DFT results

1. rhombohedral HfZr₂Se₆ (space group R3̄, #148): DFT (r2SCAN) calculated band-gap energy 0.67 eV
2. orthorhombic InGaS₂Te(010) (space group Imm2, #44), 15.0 Å slab: hybrid DFT (HSE06) calculated band-gap energy 2.70 eV
3. W₃SSe₅, isolated sheet: DFT-PBEsol calculated band-gap energy 1.58 eV
4. hexagonal AgRu(112̄0) (space group P6̄m2, #187), 8.1 Å slab: DFT (r2SCAN) calculated band-gap energy 0.00 eV
5. monoclinic PtPdSe₂S₂ (space group Pc, #7), isolated sheet, 1 monolayer: DFT (LDA) calculated band-gap energy 1.35 eV
6. InAlPSb (space group P3m1), (11-20) surface, 4.3 Å film: DFT-PBE calculated band-gap energy 1.74 eV
7. cubic RbKZn₂F₆ (space group Fm3̄m, #225): DFT-PBE calculated band-gap energy 3.64 eV
8. monoclinic ordered PtTe₀.₅Se₁.₅ (space group P2/m, #10): DFT (LDA) calculated band-gap energy 0.00 eV
9. trigonal Mg₄H₂O₅ (space group P3̄m1, #164), isolated sheet, 1 monolayer: HSE06@PBE calculated band-gap energy 4.16 eV
10. monoclinic Hf₂MoWO₁₀ (space group Cm, #8): hybrid DFT (HSE06) calculated band-gap energy 1.71 eV
11. monoclinic Sr₂MgB₂S₆ (space group C2/m, #12): DFT-PBE calculated band-gap energy 1.53 eV
12. orthorhombic W₃GeSi₅ (space group Fmm2, #42): DFT (LDA) calculated band-gap energy 0.00 eV
13. KSb2 (space group C2/m): GLLB-SC calculated band-gap energy 0.84 eV
14. monoclinic ordered AlAs₀.₇₅Sb₀.₂₅(010) (space group Cm, #8), 8.3 Å slab: HSE06@PBE calculated band-gap energy 1.67 eV
15. 2H-ZnS: HSE06@PBE calculated band-gap energy 3.47 eV; vs lab value: band gap 3.91 eV (2H, 2 K, gap at Gamma)
16. rhombohedral K₄PtPd(112̄0) (space group R3̄m, #166), 8.0 Å slab: HSE06@PBE calculated band-gap energy 1.06 eV
17. Sc2InAl3Mg3O12 (space group Cm): DFT-PBEsol calculated band-gap energy 3.60 eV
18. hexagonal HfMoP(101̄0) (space group P6̄2m, #189), 11.9 Å slab: DFT-PBEsol calculated band-gap energy 0.00 eV
19. β-TaNO: DFT-PBE calculated band-gap energy 1.92 eV; vs lab value: band gap 2.5 eV
20. orthorhombic HfGeTe₄(110) (space group Cmc2₁, #36), 11.5 Å slab: HSE06@PBE calculated band-gap energy 1.13 eV; vs lab value: bulk HfGeTe4 (Cmc21): band gap 0.6 eV (UV-vis-NIR absorption)
21. rock-salt MgS (space group Fm-3m), (001) surface, 13.1 Å film: LDA (VWN) calculated band-gap energy 2.51 eV
22. trigonal ordered ZnS₀.₅Se₀.₅ (space group P3m1, #156): PBE+D3(BJ) calculated band-gap energy 1.39 eV
23. β-tin-type InSb(100), 9.0 Å slab: DFT (r2SCAN) calculated band-gap energy 0.00 eV; vs lab value: bulk InSb (cubic, F-43m): band gap 0.18 eV (300 K)
24. α-cristobalite SiO₂ (space group P4₁2₁2, #92): PBE+D3(BJ) calculated band-gap energy 6.17 eV; vs lab value: SiO2 (phase not stated): band gap 9.0 eV (indirect)
25. beta-Si₃N₄(0001) (space group P6₃/m, #176), 7.3 Å slab: r²SCAN+D4 calculated band-gap energy 2.41 eV; vs lab value: bulk Si3N4 (amorphous): band gap 5.0 eV (298 K)
26. monoclinic LiSbSe₂(010) (space group P2₁/m, #11), 8.6 Å slab: HSE06@PBE calculated band-gap energy 0.96 eV
27. orthorhombic LaNi₂Pt₃ (space group Cmmm, #65): DFT (r2SCAN) calculated band-gap energy 0.00 eV
28. trigonal MgZn₂S₂Se(112̄0) (space group P3m1, #156), 3.9 Å slab: PBE0@PBE calculated band-gap energy 4.62 eV
29. orthorhombic Al₂InGaTe₄ (space group I222, #23): HSE03 calculated band-gap energy 0.00 eV
30. triclinic Hf₂NbWO₈ (space group P1, #1): DFT (LDA) calculated band-gap energy 0.00 eV
31. cuprite-type Ag₂O(111) (space group Pn3̄m, #224), 5.4 Å slab: DFT (r2SCAN) calculated band-gap energy 0.85 eV; vs lab value: bulk Ag2O (Pn-3m): band gap 1.2 eV (300 K)
32. zinc-blende AlP (space group F-43m): PBE+D3(BJ) calculated band-gap energy 1.61 eV; vs lab value: band gap 2.45 eV (zincblende, 298 K, indirect)